With r2SCAN+rVV10, we obtain for NaSnAs [P6_3mc, hexagonal] a D_calc of 4.47 g/cm^3, a decomposition energy ΔEd (compound minus competing phases) of -23 meV/atom and a cohesive energy Ec of 2.97 eV atom⁻¹.

Calculations on HfCl2F2 [P2/c] with r2SCAN+rVV10 yield a lowest optical phonon frequency of 22 cm^-1, a frequency of the highest optical mode at the Γ point (LO–TO splitting included) of 546 cm^-1, a summed width of the hyperbolic frequency windows of 203 cm^-1 and an ω_min of the polar optical modes of 85 cm^-1.

Calculations on Na4UOS4 [I4/m, tetragonal] with DFT-r2SCAN yield a D_calc of 3.13 g/cm^3 and a cohesive energy Ec of 4.09 eV atom⁻¹.

With DD-RSH-CAM with spin-orbit coupling, we obtain for Cs2NaBiBr6 [Fm-3m] a calculated Eg of 4.39 eV.

With a calculation of effective masses (r2SCAN on HSE06's structure, without spin-orbit coupling), we obtain for barium tellurite (BaTeO3) [R3m, rhombohedral] an average hole effective mass (r2SCAN) of 0.32 mₑ, an electron density-of-states effective mass of 0.80 mₑ, a lightest principal electron mass of 0.48 mₑ, an electron effective mass in the heaviest direction of 0.48 mₑ, a vertical energy gap from the conduction band edge to the next band up of 0.00 eV and a hole density-of-states effective mass of 0.30 mₑ.

Calculations on SrPtN [I4/mmm, tetragonal] with DFT-r2SCAN yield a maximum local moment m_max of 0.22 μB, a net magnetization of 0.00 T, a spin polarization ratio at the Fermi energy (absolute value) of 0.0 % and a ferromagnetic stabilization energy relative to the lowest competing magnetic order of -5 meV per magnetic atom.

With anisotropic Eliashberg theory in r2SCAN, we obtain for RhBe3 [P-3m1, trigonal] an anisotropic Eliashberg Tc (r2SCAN) of 2.4 K.

Calculations on Cs2Cl3 [P4_2/mnm, tetragonal] with r2SCAN+rVV10 yield a ΔEf of -1.83 eV atom⁻¹.

Experimentally, Cu2Sb (P4/nmm) has a volume of 16.28 Å³/atom (diffraction) and a formation enthalpy of -0.0398 eV/atom. With DFT (LDA), we obtain for Cu2Sb [P4/nmm] (compare: elements) a V0 (LDA) of 15.26 Å3/atom and an energy of formation ΔEf (DFT-LDA) of 0.016 eV atom⁻¹.

Calculations on double perovskite Cs2NaScCl6 [Fm-3m] with r2SCAN+rVV10, averaged at 300 K yield an average hole effective mass of 2.33 mₑ.

Calculations on Ba2MgGe2 [P4/mbm, tetragonal] with DFT-r2SCAN yield a fraction of incident solar radiation absorbed by a flat surface of 57 %, a plasmonic quality factor −ε1/ε2 at 555 nm of 0.00, a reflectance at 555 nm of 43 %, a visible light transmittance of a film 10 nm thick of 29 %, a polarization contrast in reflectance at 555 nm of 9 points and a ratio of the second-largest to the largest principal plasma energy of 1.

With DFT-r2SCAN, we obtain for lead hexathiohypodiphosphate (Pb2P2S6) [P2_1/c, monoclinic] a high-frequency dielectric constant of 7.26.

Calculations on Li2PdPt [P-6m2, hexagonal] with DFT-r2SCAN yield an electrical resistivity of a square nanowire 8 nm wide at 300 K (r2SCAN) of 7.7 micro-ohm cm.

With r2SCAN+rVV10, we obtain for CsRbBr5Cl [Pmn2_1, orthorhombic] a ΔEf of -1.14 eV atom⁻¹.

Calculations on Sr2AuH2I [P4mm] with DFT-r2SCAN yield a D_calc of 5.92 g/cm^3 and a cohesive energy Ec of 3.12 eV atom⁻¹.

Calculations on zinc squarate (ZnC4O4) [I-4, tetragonal] with DFT-HSE06 yield a calculated Eg of 3.50 eV.